DFT results

r2SCAN+rVV10 predicts that lead tetraborate (Pmn21, no. 31) has a D_calc of 5.91 g/cm^3, a formation energy with respect to competing phases of -70 meV per atom and a cohesive energy per atom of 6.50 eV atom⁻¹. Measurements on it find a density of 5.85 g/cm³.
HSE06 hybrid DFT gives BaAg2GeTe4 (I222, no. 23) a V/N of 33.3 A^3/atom.
r2SCAN, quasi-harmonic to first order predicts that CaRh2O4 (Pnma, no. 62) has a mean linear thermal expansion coefficient at 300 K from r2SCAN of 7.02 10⁻⁶/K, a r²SCAN mean coefficient of linear thermal expansion (CLTE) between 300 and 1000 K of 8.5 10⁻⁶/K, a thermodynamic Gruneisen parameter γth at T = 300 K from the r2SCAN meta-GGA of 1.43 and a constant-volume thermal pressure coefficient at 300 K from the r2SCAN functional of 4.12 MPa/K.
HSE06 hybrid DFT gives Ag2ZnGeTe4 (I-4, no. 82) a largest eigenvalue of the κl tensor at 300 K (HSE06 + BTE) of 1.58 W m-1 K-1.
r2SCAN+rVV10 gives Cd4TeSe2S (001) (I-42m, no. 121) a specific surface energy of 0.56 J m-2.
DD-r2SCANH with spin-orbit coupling gives Ba2YBiO6 (R-3, no. 148) a computed VBM–CBM gap of 4.74 eV.
HSE06 hybrid DFT predicts that SbIO5 (C2/c) has a computed smallest direct band-gap energy Eg,dir of 3.68 eV and a D_calc of 5.77 g/cm^3.
r2SCAN meta-GGA predicts that tetragonal AGS has a r2SCAN-BTE κl ∥ a at 300 K of 1.09 W m-1 K-1, a b-axis κl at T = 300 K obtained by solving the BTE with the r²SCAN functional of 1.09 W m-1 K-1, a lattice contribution to the c-axis thermal conductivity at 300 K from Boltzmann transport theory at the r2SCAN level of 0.94 W m-1 K-1, a mean free path above which phonons carry half of the heat at 300 K (Boltzmann transport, r²SCAN) of 12.8 nm, a directionally averaged lattice thermal conductivity κl at 300 K for a monoisotopic composition (Peierls–Boltzmann equation, r2SCAN) of 1.04 W m-1 K-1 and a four-phonon scattering fraction for heat-carrying modes at 300 K from the Boltzmann transport equation with r2SCAN of 32.1 %. In experiments on it, the thermal conductivity is 1.5 W/(m K) (in the basal plane, 300 K) and the thermal conductivity is 1.4 W/(m K) (along c, 300 K).